Calculated properties

Crystal	Symmetry	System	expt.	Method	Remark	Result
monoclinic NbSeBr3	No. 13	neutral niobium self-interstitial (Nb_i), 40-atom cell	-	HSEsol	doubtful	computed largest Eg near the Fermi energy 0.901 eV; computed gap between the highest occupied and lowest unoccupied levels 0.901 eV
kesterite CZGeS	No. 82	tellurium atom occupying a copper lattice site (Te_Cu) (site 2 of 2), 1 in 8	undoped Cu2ZnGeS4 (I-4): band gap 2.11 eV (10 K, optical transmission)	HLE16	-	computed largest Eg near the Fermi energy 0.469 eV; computed gap between the highest occupied and lowest unoccupied levels 0.438 eV
monoclinic MgZn5O6	No. 6	-	-	HSE06 hybrid DFT	-	computed largest Eg near the Fermi energy 2.726 eV; computed gap between the highest occupied and lowest unoccupied levels 2.726 eV
cubic SrLa2O4	No. 227	selenium atom occupying an oxygen lattice site (Se_O), 1 in 16	-	HISS	-	computed largest Eg near the Fermi energy 4.670 eV; computed gap between the highest occupied and lowest unoccupied levels 4.670 eV
triclinic MgCdZn8Te10	No. 1	neutral tellurium vacancy (V_Te) (site 9 of 10), 40-atom cell	-	r2SCAN+D3(BJ)-ATM	-	computed largest Eg near the Fermi energy 1.609 eV; computed gap between the highest occupied and lowest unoccupied levels 1.609 eV
tetragonal CaSeO4 (calcium selenate)	No. 88	-	-	HSE06@PBE	-	computed largest Eg near the Fermi energy 5.653 eV; computed gap between the highest occupied and lowest unoccupied levels 5.653 eV
kagome-staircase nickel orthovanadate	-	iron atom occupying a nickel lattice site (Fe_Ni) (site 2 of 2), 1 in 6	undoped Ni3V2O8 (Kagome staircase, Cmce): band gap 2.29 eV (single crystal, 300 K, optical absorption)	HSE12	doubtful	computed largest Eg near the Fermi energy 2.778 eV
rhombohedral Sr2ScRuO6	No. 148	fluorine atom occupying an oxygen lattice site (F_O), 1 in 18	-	HISS	not the ground state; doubtful: the cell isn't fully relaxed	computed largest Eg near the Fermi energy 2.097 eV; computed gap between the highest occupied and lowest unoccupied levels 2.097 eV; total spin moment ms of the cell 8 Bohr magnetons; highest spin magnetic moment among all atomic sites 1.928 Bohr magnetons
monoclinic Ga2Al4N3P3	No. 8	neutral aluminum vacancy (V_Al) (site 4 of 4), 48-atom cell	-	DFT (PBEsol)	-	computed largest Eg near the Fermi energy 0.510 eV; computed gap between the highest occupied and lowest unoccupied levels 0.000 eV
MoO3-II	P21/m	-	MoO3 (orthorhombic layered, Pnma): band gap 3.0 eV	HISS	-	computed largest Eg near the Fermi energy 3.908 eV; computed gap between the highest occupied and lowest unoccupied levels 3.908 eV
monoclinic Cd6SSeTe4	No. 8	neutral cadmium vacancy (V_Cd) (site 5 of 6), 24-atom cell	-	HSE06 hybrid DFT	-	computed largest Eg near the Fermi energy 1.717 eV; computed gap between the highest occupied and lowest unoccupied levels 0.000 eV
WSTe	-	neutral sulfur vacancy (V_S) in a sheet, 36-atom cell	-	HSE06 hybrid DFT	-	computed largest Eg near the Fermi energy 1.385 eV; computed gap between the highest occupied and lowest unoccupied levels 1.385 eV
K2TlAsCl6	R3	Rb substituting for K (site 1 of 2), 1 in 6	-	DFT-LDA	-	computed largest Eg near the Fermi energy 2.060 eV; computed gap between the highest occupied and lowest unoccupied levels 2.060 eV
trigonal KMgSbCl6	No. 149	germanium atom occupying an antimony lattice site (Ge_Sb), 16.7% Ge	-	HLE16	-	computed largest Eg near the Fermi energy 2.372 eV; computed gap between the highest occupied and lowest unoccupied levels 0.614 eV
monoclinic CdSnZnO3	No. 11	-	-	optB88-vdW	-	computed largest Eg near the Fermi energy 0.621 eV; computed gap between the highest occupied and lowest unoccupied levels 0.621 eV
rhombohedral Ba2NH (barium hydride nitride)	No. 160	-	-	HSE06 hybrid DFT	-	computed largest Eg near the Fermi energy 2.341 eV; computed gap between the highest occupied and lowest unoccupied levels 2.341 eV